First-principles data

Within rev-vdW-DF2, orthorhombic PdS2 is found to have an E_form of -0.39 eV per atom. In the lab, it shows a formation enthalpy of -78 kJ/mol (give or take 0.044, at 298 K).
Within PBE, V12Ca2As4P3 in P-6, No. 174 is found to have an E_form of -0.64 eV per atom.
Within LDA, rutile GeO2 in P42/mnm (remark: doubtful: it includes the strain energy of another functional's geometry) is found to have an E_form of -2.07 eV per atom. In the lab, GeO2 (P42/mnm) shows a formation enthalpy of -580.1 kJ/mol (298.15 K).
Within WC, GaRePt2 in Fm-3m, No. 225 is found to have an E_form of 0.18 eV per atom.
Within PBEsol, MnMgO3 in Pm-3m, No. 221 is found to have an E_form of -1.79 eV per atom.
Si2N2O in Cmc21, No. 36 was studied in PBE (remark: doubtful: it includes the strain energy of another functional's geometry), where its E_form equals -1.64 eV per atom. Experiment gives Si2N2O (Cmc21) a formation enthalpy of -925 kJ/mol (sinoite, 298.15 K).
HgZn5Te6 in Pm was studied in PBEsol+D3(BJ) (remark: doubtful: it includes the strain energy of another functional's geometry), where its E_form equals -0.25 eV per atom.
Within PET-OMat-S (machine-learned potential), SnAuAg in I4/mmm, No. 139 is found to have an E_form of -0.12 eV per atom.